When Hf1 Rh3 (Pm-3m) (biaxial ε_∥ = -3.6%, (001) plane) is calculated with rev-vdW-DF2, the lowest optical phonon frequency at Γ (imaginary shown as negative) is 120.1 1/cm.

When In1 Te1 (P6_3/mmc) (biaxial ε_∥ = -3.6%, (0001) plane) is calculated with PBEsol+D3(BJ), the lowest optical phonon frequency at Γ (imaginary shown as negative) is 21.87 1/cm.

When Ga1 In1 Te2 (I4/mcm) ((001)-plane biaxial strain: +3.6%, cell clamped out of plane) is calculated with PBEsol, the lowest optical phonon frequency at Γ (imaginary shown as negative) is -39.41 1/cm.

When Ag3 Sn1 (Pm-3m) (lattice parameters set to Pt3Sn values) is calculated with PBE, the lowest optical phonon frequency at Γ (imaginary shown as negative) is 118.2 1/cm.

We ran CHGNet 0.3.0 (machine-learned potential) on Al1 La1 Lu2 O6 (Amm2) and found that its lowest optical phonon frequency at Γ (imaginary shown as negative) is 71.98 1/cm.

When Au1 Ba2 Ga1 O4 (P4/mmm) is calculated with SevenNet-0 (machine-learned potential), the lowest optical phonon frequency at Γ (imaginary shown as negative) is -177.6 1/cm.

When Ga1 S1 (P-6m2) (biaxial ε_∥ = -1.5%, (0001) plane) is calculated with PBE+D3(BJ), the lowest optical phonon frequency at Γ (imaginary shown as negative) is 24.54 1/cm, the mean electronic dielectric constant ε_∞ is 6.603 and the orientationally averaged refractive index in the long-wavelength limit is 2.570. Experimentally, unstrained Ga1 S1 (P63/mmc) has a refractive index of 2.715 (at 633 nm). Experimentally, unstrained Ga1 S1 (hexagonal, P63/mmc) has an electronic permittivity of 5.3 (along c).

We ran vdW-DF-cx on antifluorite K2Se and found that its lowest optical phonon frequency at Γ (imaginary shown as negative) is 119.2 1/cm.

We ran MACE-MPA-0 (machine-learned potential) on C4 Hf4 N1 Zr1 (R3m) and found that its lowest optical phonon frequency at Γ (imaginary shown as negative) is 78.36 1/cm.

When Mo1 Ti1 (Cmmm) (+1% uniaxial deformation along [010], cell otherwise fixed) is calculated with EAM (force field) (remark: doubtful: it relaxed to a cell whose proportions differ from the given one's by over 8%), the lowest optical phonon frequency at Γ (imaginary shown as negative) is 108.8 1/cm.

We ran PET-OMat-S (machine-learned potential) on a sheet of Ti2N2FBr and found that its lowest optical phonon frequency at Γ (imaginary shown as negative) is -84.59 1/cm.

When ceria (CeO2) (biaxial ε_∥ = +1%, (001) plane) is calculated with PBEsol, the lowest optical phonon frequency at Γ (imaginary shown as negative) is 268.0 1/cm, the mean electronic dielectric constant ε_∞ is 7.887 and the orientationally averaged refractive index in the long-wavelength limit is 2.808. Measurements on unstrained CeO2 (Fm-3m) find an electronic permittivity of 5.31 (single crystal, transmissivity and reflectivity) and a refractive index of 2.18 (at 550 nm).

We ran r²SCAN on Cr2 Ga1 (I4/mmm) and found that its lowest optical phonon frequency at Γ (imaginary shown as negative) is 211.5 1/cm.

When Li2 O6 W1 Zr1 (R3) is calculated with PET-MAD-S 1.6 (machine-learned potential), the lowest optical phonon frequency at Γ (imaginary shown as negative) is 156.8 1/cm.

We ran PET-OMAD-S (machine-learned potential) on Hf3 S8 Sn1 (I-42m) and found that its lowest optical phonon frequency at Γ (imaginary shown as negative) is 58.69 1/cm.

When L10 AuAg (P4/mmm) (+1.5% uniaxial strain along [100]) is calculated with PBE, the lowest optical phonon frequency at Γ (imaginary shown as negative) is 90.73 1/cm.

We ran PBEsol on In1 N1 (biaxial ε_∥ = +3%, (0001) plane) and found that its lowest optical phonon frequency at Γ (imaginary shown as negative) is 89.58 1/cm.

When Mg1 O2 Zn1 (R3m) (biaxial ε_∥ = -1.5%, (10-10) plane) is calculated with PBEsol, the lowest optical phonon frequency at Γ (imaginary shown as negative) is 111.0 1/cm.

We ran PBEsol on Mg1 Mn1 Se1 Te1 (Pmm2) (remark: not the ground state) and found that its lowest optical phonon frequency at Γ (imaginary shown as negative) is 53.81 1/cm.

When orthorhombic LaScO3 (Pnma) (+4.5% uniaxial strain along [100]) is calculated with r²SCAN, the lowest optical phonon frequency at Γ (imaginary shown as negative) is 87.73 1/cm.

When Nb1 O4 Y1 (Cmmm) is calculated with PET-OMat-S (machine-learned potential), the lowest optical phonon frequency at Γ (imaginary shown as negative) is -219.0 1/cm.

We ran r²SCAN on NiAs-type MnSe (P6_3/mmc) and found that its lowest optical phonon frequency at Γ (imaginary shown as negative) is 93.09 1/cm.

When Hf1 O4 Sn1 (Cmmm) is calculated with SevenNet-l3i5 (machine-learned potential), the lowest optical phonon frequency at Γ (imaginary shown as negative) is 114.8 1/cm.

When L12-ordered NiPt3 is calculated with r²SCAN (remark: not the ground state), the lowest optical phonon frequency at Γ (imaginary shown as negative) is 116.4 1/cm.

We ran vdW-DF-cx on Li1 Sb1 Te2 (P-3m1) (-1% [0001] uniaxial strain) and found that its lowest optical phonon frequency at Γ (imaginary shown as negative) is 66.70 1/cm.

When a nanosheet of In2 Se1 Te1 (ε_biax = +1% in plane) is calculated with PBE, the lowest optical phonon frequency at Γ (imaginary shown as negative) is 31.91 1/cm.

We ran PBE+D3(BJ) on GeSiP2 (P3m1) and found that its lowest optical phonon frequency at Γ (imaginary shown as negative) is 78.53 1/cm.

When Ga2 S1 Se1 (P6_3mc) (+2% [1-100] uniaxial strain) is calculated with PBE+D3(BJ), the lowest optical phonon frequency at Γ (imaginary shown as negative) is 22.10 1/cm.

When Al7 Au3 La1 (R-3c) is calculated with MACE-MPA-0 (machine-learned potential), the lowest optical phonon frequency at Γ (imaginary shown as negative) is 76.77 1/cm.

When BSb (P-6m2) is calculated with LDA, the lowest optical phonon frequency at Γ (imaginary shown as negative) is -177.4 1/cm.

We ran RPBE on TaWMo2 (P2/m) and found that its lowest optical phonon frequency at Γ (imaginary shown as negative) is 141.5 1/cm.

When Mg4 Ni3 (C2/m) is calculated with MACE-MPA-0 (machine-learned potential), the lowest optical phonon frequency at Γ (imaginary shown as negative) is 28.96 1/cm.